compound & space group & case & theory & atomic volume [A^3/atom] & experiment \\
\hline
PbPdCa6 & Immm & - & DFT (r2SCAN) & 33 & - \\
InAu2Ca2 & P4/mbm & - & DFT (r2SCAN) & 24 & - \\
Zn2SiTe4 & I-4 & - & DFT (r2SCAN) & 30 & - \\
MnCo & Pm-3m & - & DFT (r2SCAN) & 11 & - \\
ordered SrIn0.5Al1.5 & P6_3/mmc & - & DFT (PBE) & 25 & - \\
CoHfH6 & F-43m & - & DFT (r2SCAN) & 7 & - \\
Hg2Cs2I5Br & C2 & without spin polarization & DFT (r2SCAN) & 56 & - \\
Li3Ga7 & R-3m & - & DFT (r2SCAN) & 18 & - \\
ScSbO4 & P2/c & - & DFT (PBE) & 12 & - \\
CoMnGe2 & P2_1 & - & DFT (r2SCAN) & 13 & - \\
TcBa2O4 & I4/mmm & - & hybrid DFT (HSE06) & 15 & - \\
PdNbTi & Pnma & - & DFT (r2SCAN) & 17 & - \\
MnIr4Zn2Sn & P4/mmm & - & DFT (r2SCAN) & 14 & - \\
WPb2BaO6 & R3 & - & r2SCANh & 16 & - \\
Ni2O3 & Cc & - & r2SCAN+U & 9 & - \\
Ga6CuEr2 & Fm-3m & - & DFT (PBE) & 19 & - \\
VTiF8 & P4/mmm & - & r2SCAN+U & 12 & - \\
ZrC & P6_3/mmc & - & DFT (r2SCAN) & 13 & ZrC (Fm-3m): volume 12.98 Å³/atom (298 K, diffraction) \\
ScCd2CuTe4 & R3m & - & DFT (r2SCAN) & 30 & - \\
RuDyB2 & Pnma & - & DFT (PBE) & 12 & - \\
MgCs2Br4 & Pnma & - & HSEsol & 39 & - \\
Ni2Ta9S6 & P-62m & - & DFT (r2SCAN) & 18 & - \\
Na2NiSiO4 & Pc & - & r2SCAN+U & 13 & - \\
Sc4CSb2 & I4/mmm & without spin polarization & DFT (r2SCAN) & 21 & - \\